Calculated properties

We ran LDA on gallium(III) antimonide (No. 225) and found that its near-Fermi-level density of states (DOS, window half-width ≈ 0.2 eV) is 0.543 states/eV per atom, its mean Fermi speed is 11.84 10⁵ m/s and its energy difference ΔE with respect to the zincblende phase is 156.8 meV/atom.

When Pb₂GeSSe₂ (No. 44) is calculated with r²SCAN, the directionally averaged hole effective mass (harmonic mean) is 0.154 m_e.

When Au₂Cd₃ intermetallic (No. 164) is calculated with HSE03, the volume per atom is 22 Å3/atom.

We ran LDA on La₂Y₂PSbBi₂ (No. 10) ((100) plane strained biaxially by +2.4%, remaining dimensions unchanged) and found that its near-Fermi-level density of states (DOS, window half-width ≈ 0.2 eV) is 0.166 states/eV per atom, its E_strained − E_unstrained is 15.12 meV/atom and its mean in-plane normal stress in the tension-positive convention is 3.279 GPa.

When TiTaW2Mo4 (R-3m) is calculated with PBEsol, the lowest zone-center optical phonon frequency (negative if imaginary) is 126.9 cm-1, the ρab (phonon-limited, 300 K) is 5.089 micro-ohm cm, the phonon-limited resistivity along the c axis at 300 K is 4.927 micro-ohm cm, the λ is 0.248 and the mean free path le of conduction electrons at 300 K is 15.67 nm.

When Ti₂Cu₂Si₂AsP (No. 99) is calculated with r²SCAN-L, the volume per atom is 14 Å3/atom.

We ran r²SCAN on Al₅P₂As₂Sb (No. 44) (at 6 GPa) and found that its lowest zone-center optical phonon frequency (negative if imaginary) is 58.72 cm-1, its orientation-averaged phonon thermal conductivity at 300 K is 31.13 W m-1 K-1 and its average κL at 300 K (isotopically pure) is 31.38 W m-1 K-1.

We ran HSE12 on Rh (R-3m) and found that its volume per atom is 13 Å3/atom. In the lab, Rh (Fm-3m) shows a volume of 13.75 Å³/atom (diffraction).

We ran PBEsol on NbPt₂ intermetallic (No. 71) (in the unit cell of NbCo₂) and found that its lowest zone-center optical phonon frequency (negative if imaginary) is 179.8 cm-1.

When zinc-blende ZnTe (+4.5% shear deformation between [001] and [110]) is calculated with r²SCAN, the mean nearest-neighbour distance is 2.628 angstrom, the distance from zinc to the closest atom in its first coordination shell is 2.628 angstrom and the maximum distance from Zn to its first-shell neighbors is 2.669 angstrom.

When La2ZnIn3 (Cm) is calculated with PBEsol, the bulk modulus K is 60 GPa.

We ran PBEsol on LaRhBiO6 (P312) and found that its bulk modulus K is 130 GPa.

When B₂NP (No. 31) is calculated with GFN1-xTB (tight binding), the bulk modulus K is 230 GPa.

We ran PET-MAD-S 1.6 (machine-learned potential) on Cu2GaBTe2Se2 (C2) and found that its bulk modulus K is 64 GPa.

We ran HISS+SOC on Al₅P₂AsSb₂ (No. 160) ((0001) plane strained biaxially by -3%, remaining dimensions unchanged) and found that its calculated Eg^dir is 1.490 eV, its E_strained − E_unstrained is 26.37 meV/atom and its mean in-plane normal stress in the tension-positive convention is -6.231 GPa.

We ran r²SCAN on Mg2La2Cu2Si3Ge (C2) and found that its near-Fermi-level density of states (DOS, window half-width ≈ 0.2 eV) is 0.349 states/eV per atom.